Computed values

ZnO (space group F-43m), -2% uniaxial strain along [001]
functional: PBE0@PBE
calculated direct band gap: 3.136 eV
experimental value: unstrained ZnO (zinc blende, F-43m): band gap 3.27 eV

CaSi2 (space group #141)
functional: GGA-PBEsol
volume per atom: 20.0 Å3/atom
experimental value: CaSi2 (P-3m1): volume 22.25 Å³/atom (diffraction)

LiI (space group Fm-3m), -2% uniaxial strain along [001]
functional: MACE-MPA-0 (machine-learned potential)
E(ε) − E(0): 0.847 meV per atom
stress along the uniaxial loading direction (positive for tension): -0.507 GPa

La3YN (space group #221)
functional: LDA+SOC
electronic density of states near the Fermi level (within about 0.2 eV): 1.037 states/eV per atom

Ge2Si (space group #141)
functional: GGA-PBEsol
a-axis lattice constant: 3.948 Å
c: 16.74 Å
theoretical density: 4.414 g cm⁻³
average nearest-neighbor distance: 2.403 Å

InGaN2 (space group R3m), +0.5% uniaxial strain along [0001]
functional: GGA-PBEsol
volume per atom: 13.4 Å3/atom

GaAl2P3 (space group #119)
functional: mBJ
calculated direct band gap: 2.668 eV

B2 TiRu (space group #221)
functional: GGA-PBEsol
highest phonon frequency at q = 0 for the cell used in the calculation: 277.2 1/cm
polycrystalline Poisson's ratio ν (Hill average): 0.286
speed of sound (longitudinal, polycrystalline): 6.674 km/s
vt (polycrystal): 3.651 km/s
Debye temperature from elastic constants: 501.5 K

SrSnP (space group #129)
functional: r2SCAN+D3(BJ)
remark: doubtful: it includes the strain energy of another functional's geometry
ΔHf: -0.89 eV atom⁻¹

alpha-AlF3 (space group #167), P = 5 GPa
functional: PET-MAD-S 1.6+D3(BJ) (machine-learned potential)
minimum optical phonon frequency ω_min at the Γ point (imaginary modes negative): 195.7 1/cm
average κL at 300 K: 26.59 W/mK
κL perpendicular to c at 300 K: 22.02 W/mK
κL along the c axis at 300 K: 35.74 W/mK
direction-averaged lattice contribution to the thermal conductivity at 300 K with every element isotopically pure: 26.59 W/mK
experimental value: AlF3 (phase not stated): thermal conductivity 0.31 W/(m K) (cross-plane, 0.194-0.544 um film on sapphire)

tetragonal PtS, P = 2.5 GPa
functional: GFN1-xTB (tight binding)
remark: doubtful: it relaxed to a cell whose proportions differ from the given one's by over 8%
calculated energy gap: 0.00 eV
experimental value: PtS (P42/mmc) at ambient pressure: optical gap 0.8 eV (300 K, direct)

BN (space group F-43m)
functional: GGA-PBEsol
shear modulus (VRH average): 388.2 GPa
aggregate Young's modulus Y (VRH): 872.0 GPa
single-crystal elastic constant C11: 792.2 GPa
single-crystal elastic constant C12: 182.3 GPa
single-crystal elastic constant C44: 456.3 GPa
experimental value: shear modulus 410 GPa (zincblende, ceramic, resonance ultrasound spectroscopy with micromechanics correction), Young's modulus 900 GPa (cubic, polycrystal, 298 K, binderless sintered, grain size 2-12 um), C11 820 GPa, C12 190 GPa (cubic, 298 K), C44 480 GPa (cubic)

rock-salt SrTe (space group Fm-3m)
functional: PBE+D3(BJ)
calculated energy gap: 1.77 eV
experimental value: smallest direct gap 3.6 eV (optical spectroscopy)

zinc-blende InP (space group F-43m), at 2 GPa
functional: r2SCANh
calculated direct band gap: 1.774 eV
experimental value: InP (sphalerite, F-43m) at ambient pressure: band gap 1.35 eV (at Γ)

AgSn3 (space group #139)
functional: PET-OMat-S (machine-learned potential)
single-crystal elastic constant C44: 5.23 GPa
polycrystalline Poisson's ratio ν (Hill average): 0.455
speed of sound (longitudinal, polycrystalline): 2.861 km/s
vt (polycrystal): 0.821 km/s
Debye temperature from elastic constants: 94.88 K

NaNbO2 (space group #194)
functional: PET-MAD-S 1.6 (machine-learned potential)
average κL at 300 K: 28.88 W/mK
κL perpendicular to c at 300 K: 38.39 W/mK
κL along the c axis at 300 K: 9.857 W/mK
direction-averaged lattice contribution to the thermal conductivity at 300 K with every element isotopically pure: 28.90 W/mK

In2AlP3 (space group I-4m2)
functional: GGA-PBEsol
Debye temperature from elastic constants: 342.9 K

NiCu3 (space group #47)
functional: r²SCAN
electronic density of states near the Fermi level (within about 0.2 eV): 0.488 states/eV per atom
Fermi velocity averaged over the Fermi surface: 5.003 10⁵ m/s
Drude ħω_p (rms average over x, y and z): 6.096 eV
orientationally averaged ρλ figure of merit: 8.297 10⁻¹⁶ Ω m²

cuprite (Cu2O), +1% [001] uniaxial strain
functional: PET-OMat-S (machine-learned potential)
remark: without LO-TO splitting
highest Γ-point phonon frequency: 622 1/cm
experimental value: unstrained Cu2O (Pn-3m): highest zone-centre phonon 79 meV (Γ4- (Γ15-) mode)

Ti2Li (space group #194)
functional: GGA-PBEsol
ΔHf: 0.42 eV atom⁻¹

SnOS (space group P213)
functional: LDA
volume per atom: 15.2 Å3/atom

cubic K3Bi (space group #225), P = 0.5 GPa
functional: r²SCAN
volume per atom: 38.5 Å3/atom
experimental value: K3Bi (P63/mmc) at ambient pressure: volume 45.17 Å³/atom (diffraction)

cubic GaSb
functional: PET-MAD-S 1.6 (machine-learned potential)
volume per atom: 28.9 Å3/atom

SrGaSnH (space group #156), under biaxial strain of +0.8% in the (0001) plane
functional: PBE+D3(BJ)
volume per atom: 22.0 Å3/atom
experimental value: unstrained SrGaSnH (P3m1): volume 22.59 Å³/atom (diffraction)